Computed values

GFN1-xTB (tight binding) predicts that Se7 Te1 W4 (P3m1) (under biaxial strain of +3% in the (0001) plane) has a directionally averaged hole effective mass (harmonic mean) of 0.596 m₀, an E_strain of 19.64 meV atom⁻¹ and a half-trace of the in-plane stress tensor (compression negative) of 5.265 GPa.

DFT (LDA) predicts that Ga1 In1 S3 (Cm) has a directionally averaged hole effective mass (harmonic mean) of 0.873 m₀.

DFT (PBEsol) gives Ge2SSe3 (C2) (+1.2% biaxial strain in the (001) plane) a directionally averaged hole effective mass (harmonic mean) of 0.459 m₀, an E_strain of 0.805 meV atom⁻¹ and a half-trace of the in-plane stress tensor (compression negative) of 0.453 GPa.

revPBE+D3 gives silica (Ima2) (under biaxial strain of +0.5% in the (001) plane) (remark: doubtful: it relaxed to a cell whose proportions differ from the given one's by over 8%) a directionally averaged hole effective mass (harmonic mean) of 3.211 m₀, an E_strain of 0.415 meV atom⁻¹ and a half-trace of the in-plane stress tensor (compression negative) of 0.818 GPa.

r2SCAN+D3(BJ) predicts that Ga1 In1 S2 (P6₃mc) (under biaxial strain of +1.5% in the (0001) plane) has a directionally averaged hole effective mass (harmonic mean) of 0.369 m₀, an E_strain of 3.629 meV atom⁻¹ and a half-trace of the in-plane stress tensor (compression negative) of 1.683 GPa.

DFT (PBEsol) predicts that Hf2ZrTiO8 (P2/m) (+1.5% uniaxial strain along [001]) has a directionally averaged hole effective mass (harmonic mean) of 2.080 m₀, an E_strain of 1.077 meV atom⁻¹ and a uniaxial stress (tension positive) of 2.053 GPa.

WC gives a 2D form of Ba1 Ge1 O2 a directionally averaged hole effective mass (harmonic mean) of 1.882 m₀.

DFT (PBEsol) predicts that Al1 As1 Ga1 Sb1 (R3m) has a directionally averaged hole effective mass (harmonic mean) of 0.110 m₀, a modulus of rigidity (Hill average) of 34.84 GPa, a Young's modulus E in the Hill approximation of 87.80 GPa, a C11 of 114.4 GPa and a C12 of 37.87 GPa.

DFT (r2SCAN) predicts that Sc4InN5 (Immm) (+2.4% uniaxial strain along [001], other dimensions held) has a directionally averaged hole effective mass (harmonic mean) of 0.466 m₀, an E_strain of 7.751 meV atom⁻¹ and a uniaxial stress (tension positive) of 9.072 GPa.

DFT (PBE) predicts that Sc3InN4 (Pm-3m) (-2.4% biaxial strain in the (001) plane) (remark: doubtful: the gap is so narrow that the bands may be inverted) has a directionally averaged hole effective mass (harmonic mean) of 0.525 m₀.

DFT (PBEsol) predicts that matlockite-type SrFCl (P4/nmm) (under biaxial strain of -1.2% in the (001) plane) has a directionally averaged hole effective mass (harmonic mean) of 1.417 m₀, an E_strain of 1.592 meV atom⁻¹ and a half-trace of the in-plane stress tensor (compression negative) of -0.969 GPa.

DFT (PBE) gives Ga3 In1 N4 (Cm) (under biaxial strain of +0.5% in the (100) plane) a directionally averaged hole effective mass (harmonic mean) of 0.289 m₀, an E_strain of 0.644 meV atom⁻¹ and a half-trace of the in-plane stress tensor (compression negative) of 1.652 GPa.

DFT (PBE) predicts that WMoO4 (P-6m2) has a directionally averaged hole effective mass (harmonic mean) of 0.505 m₀.

DFT (PBE) gives In1 N4 Sc1 Y2 (R3̄m) a directionally averaged hole effective mass (harmonic mean) of 0.556 m₀.

DFT (PBE) gives Li1 Na1 O6 Ta2 (R3) a directionally averaged hole effective mass (harmonic mean) of 2.678 m₀.

When unstrained MnTiO3 (R-3) is measured, the ordered moment is 4.55 μB (for Mn, at 4.2 K, by neutron diffraction). DFT (PBEsol) gives pyrophanite (manganese titanate) (-4.5% (0001) biaxial strain, out-of-plane dimension fixed) a directionally averaged hole effective mass (harmonic mean) of 1.332 m₀, a largest local spin magnetic moment μ_spin of 3.940 Bohr magnetons, an E_strain of 66.89 meV atom⁻¹ and a half-trace of the in-plane stress tensor (compression negative) of -23.68 GPa.

DFT (PBE) gives Al1 Ga1 In2 O6 (P6̄m2) (under biaxial strain of +1.5% in the (112̄0) plane) (remark: doubtful) a directionally averaged hole effective mass (harmonic mean) of 1.984 m₀.

DFT (PBE) gives Al2 In1 N3 (Cmc2₁) a directionally averaged hole effective mass (harmonic mean) of 0.613 m₀.

DFT (PBEsol) predicts that Cs3LuBr6 (Fm-3m) (remark: doubtful) has a directionally averaged hole effective mass (harmonic mean) of 2.458 m₀.

PBE+D3(BJ) predicts that Mo2S3Se (P3m1) (+1.2% shear strain between [11-20] and [0001]) has a directionally averaged hole effective mass (harmonic mean) of 0.783 m₀, an E_strain of 0.174 meV atom⁻¹ and a shear stress τ of 0.260 GPa.

DFT (LDA) predicts that alpha-molybdenum trioxide (strained +1.8% in shear between [010] and [100]) has a directionally averaged hole effective mass (harmonic mean) of 1.592 m₀, an E_strain of 0.532 meV atom⁻¹ and a shear stress τ of 0.802 GPa.

DFT (r2SCAN) gives InAl3N4 (Cm) (+3% uniaxial strain along [010], other dimensions held) a directionally averaged hole effective mass (harmonic mean) of 1.431 m₀, an E_strain of 10.36 meV atom⁻¹ and a uniaxial stress (tension positive) of 9.572 GPa.

DFT (PBEsol) gives N11 Na3 V6 (P4bm) (at a pressure of 5 GPa) a directionally averaged hole effective mass (harmonic mean) of 1.493 m₀.

DFT (PBEsol) predicts that rhombohedral BiFeO3 (R3c) (+2.4% biaxial strain in the (0001) plane) (remark: doubtful) has a directionally averaged hole effective mass (harmonic mean) of 3.709 m₀ and an E_strain of 12.43 meV atom⁻¹.

DFT (PBE) gives As1 Lu2 N1 (P3m1) (remark: doubtful) a directionally averaged hole effective mass (harmonic mean) of 1.284 m₀.

r2SCAN+rVV10 gives I2 S1 Sb2 Se1 (Pmn2₁) (remark: doubtful) a directionally averaged hole effective mass (harmonic mean) of 1.072 m₀.

PBE+D3(BJ) gives Ag2 Al2 S3 Se1 (C2) a directionally averaged hole effective mass (harmonic mean) of 0.598 m₀.

PBE+D3(BJ) gives SnPtS2Se2 (P2/m) (remark: doubtful: the gap is so narrow that the bands may be inverted) a directionally averaged hole effective mass (harmonic mean) of 0.272 m₀.

DFT (PBEsol) gives magnesium chloride (P4₂/mnm) (under biaxial strain of +1% in the (001) plane) a directionally averaged hole effective mass (harmonic mean) of 1.594 m₀.

DFT (PBEsol) gives Na1 P1 Se2 (C2/m) a directionally averaged hole effective mass (harmonic mean) of 1.471 m₀.

TPSS gives Al3 As2 P1 (P3m1) a directionally averaged hole effective mass (harmonic mean) of 0.294 m₀.

rev-vdW-DF2 predicts that PbBeS2 (P3m1) has a directionally averaged hole effective mass (harmonic mean) of 0.537 m₀.